DFT results

Formula; Symmetry; Case; measured; Functional; Remark; Result
Sc4MgLi2Si8O24; C2/m; -; -; PBEsol; -; V/N 11.8 Å³ per atom
Ti5La2O13; C2; -; -; HSE06, on the structure from r2SCAN; -; electronic contribution to the relative permittivity at the HSE06 level 5.08
Ga6Ba5O14; Cmc21; -; -; r2SCAN; -; net magnetization 0.00 μ_B/atom
KSbS2; C2/c; -; band gap 1.67 eV (polycrystal, 300 K, database entry flagged as not calculated); r2SCAN; -; calculated direct band gap 1.90 eV
AlLiSiS4; I-4; -; -; time-dependent r2SCAN; -; energy of the dominant peak in the electron energy-loss spectrum from time-dependent DFT 18.9 eV
In8AsO8; Fm-3m; -; -; PBEsol; -; net magnetization 0.00 μ_B/atom
Cs2PdSe16; P-4b2; temperature: 300; -; r2SCAN+rVV10; -; "r2SCAN-BTE phonon thermal conductivity at 300 K, maximised over all directions 0.33 W/m-K; isotopically pure average lattice thermal conductivity at 300 K (r2SCAN, BTE) 0.30 W/m-K; four-phonon (4ph) share of scattering among the phonons responsible for heat transport at 300 K from the Peierls–Boltzmann equation in r2SCAN 14.0 %; κ-weighted median phonon MFP (r2SCAN, BTE, 300 K) 10.5 nm; κ_lat along the a axis at 300 K from the phonon Boltzmann equation in r2SCAN 0.33 W/m-K; component of the lattice thermal conductivity tensor along b at 300 K (DFT-r2SCAN, BTE) 0.33 W/m-K"
Sc3Ga5; Pnma; -; -; r2SCAN; -; "middle principal plasma frequency normalised by the highest 0.93; α_sol (flat surface) 40 %; daylight transmittance at a film thickness of 10 nm 22 %; negative of the ratio of the real to the imaginary part of the permittivity at 633 nm 0.04; reflectance at 633 nm 57 %; reflectivity difference ΔR between polarisations at λ = 633 nm 9 points"
double perovskite IrSm2LiO6; -; -; -; r2SCAN; -; bulk modulus 132 GPa
Ge2SeS; R3m; -; -; HSE06; -; V/N 22.4 Å³ per atom
NbRhO4; I41md; -; -; a fit to the RPA's screening (on r2SCAN's bands); -; screening parameter μ 1.44 Å⁻¹
SbSe; Cmce; temperature: 600, bands: hse06, carriers: electrons, doping: 19; -; AMSET without the carriers' screening of phonons (r2SCAN's bands fitted to HSE06's, with spin-orbit coupling); -; "fraction of electron scattering due to polar phonons in the pure crystal at 600 K 93 %; electron POP scattering rate at 600 K (undoped crystal) 126.9 per ps; electrical conductivity at an electron concentration of 10¹⁹ cm⁻³ and 600 K (AMSET) 68 S/cm; Seebeck coefficient calculated with AMSET at 600 K and an electron concentration of 10¹⁹ cm⁻³ -319 μV K⁻¹"
ordered Mg0.25Hg0.75Te; P-43m; temperature: 600, bands: hse06, carriers: holes, doping: 19; -; r2SCAN's bands fitted to HSE06's (with spin-orbit coupling); -; energy gap E_g of the band structure used, at the HSE06+SOC level 0.48 eV
SnZnHg2Cs2Sb4; C222; -; -; HSE06; -; net magnetization 0.00 μ_B/atom
VTi2O6; Pmn21; -; -; r2SCAN+U; -; net magnetization 0.00 μ_B/atom
Zn6Ge5SiAs12; I-4; -; -; r2SCAN; -; "G-modulus 45 GPa; Young's modulus E 110 GPa"
RhCoMnSi; F-43m; -; -; r2SCAN; -; "theoretical density 8.35 g/cm³; energy above the lowest-energy combination of other phases 21 meV per atom; atomisation energy per atom 5.10 eV/atom; DOS at E_F 0.23 per eV per atom"
Y2ZnGaSiAsO2; R3m; -; -; TASK; -; calculated difference between the minimum direct gap and the fundamental gap with the TASK functional 0.44 eV
MoV2C3; P-6m2; -; -; r2SCAN; -; net magnetization 0.00 μ_B/atom
Sn3InAs; Cc; -; -; r2SCAN+rVV10; -; "G-modulus 25 GPa; Young's modulus E 63 GPa"
BiSn6Ir5; I4mm; -; -; r2SCAN; -; E_f -0.21 eV/atom
Ru2NbTi; Cmmm; -; -; r2SCAN; -; net magnetization 0.00 μ_B/atom
tricalcium dinitride; Pbca; temperature: 300; -; Boltzmann equation in the hybrid HSE06; -; "mean phonon thermal conductivity at 300 K from Boltzmann transport with the HSE06 hybrid functional 4.51 W/m-K; lattice thermal conductivity along the least conductive direction at 300 K (BTE, HSE06) 4.20 W/m-K; lattice thermal conductivity anisotropy ratio κ_max/κ_min at 300 K (BTE, HSE06) 1.18; HSE06-BTE average phonon linewidth normalized by frequency at 300 K 2.25 %; coherence fraction κ_C/κ_L at 300 K (HSE06, BTE) 15.29 %"
Nb2TaYO6; Amm2; -; -; r2SCAN; -; net magnetization 0.00 μ_B/atom
hafnium tungstate; C2/c; -; -; HSE06; -; V/N 13.2 Å³ per atom
Ca2ScN2; P-3m1; spin-orbit: if heavy; -; r2SCAN; -; "phonon-limited resistivity at 300 K along the most conductive direction (r2SCAN, with any spin-orbit correction) 4.13 micro-ohm cm; resistivity anisotropy ρ_max/ρ_min (r2SCAN, with any spin-orbit correction) 102.83; ρ_ph(77 K) from Ziman's formula (r2SCAN, with any SOC correction) 0.44 micro-ohm cm; phonon-limited TCR at 300 K (r2SCAN, including any SOC correction) 0.435 % per K; electron transport relaxation time τ_tr at 300 K (Drude model, r2SCAN, incl. any SOC correction) 122.4 fs; Drude plasma frequency from r2SCAN, SOC-corrected where applicable 2.55 eV"
Al2CsI6F(100) surface; Pa-3; -; -; r2SCAN; -; surface energy γ 0.02 J m-2
Mg5Te4Se; P3m1; -; -; r2SCAN+rVV10; -; "theoretical density 3.71 g/cm³; energy above the lowest-energy combination of other phases 19 meV per atom; atomisation energy per atom 3.28 eV/atom"
NiMg; P4/mmm; -; -; r2SCAN; -; net magnetization 0.00 μ_B/atom
Ru3Ti2Sc; P4/mmm; -; -; PBEsol; -; "ρ_ph(300 K) along the highest-conductivity axis, with SOC 4.57 micro-ohm cm; resistivity anisotropy ρ_max/ρ_min with SOC 1.13; ρ_ph(77 K) from Ziman's formula (SOC included) 0.58 micro-ohm cm; phonon-limited TCR at 300 K with SOC 0.380 % per K; Drude electron collision time at 300 K with spin-orbit effects included 37.5 fs; unscreened plasma energy ħω_p (PBEsol, spin-orbit interaction included) 5.24 eV"
Al4Zr2Ho3; P63/mcm; -; -; r2SCAN, for the best-conducting or the mean polarisation; above a zero of ε1 at 0.36 eV that is too damped to count; first plasmon energy E_p (best-conducting or mean polarisation) 14.75 eV
VCr2BaO6; Cmc21; temperature: 300; -; Boltzmann equation in r2SCAN+U; -; "r2SCAN+U average phonon linewidth-to-frequency ratio at 300 K 1.3 %; proportion of κ_lat due to intermode phonon tunnelling at 300 K (Boltzmann transport, r²SCAN+U) 4.35 %"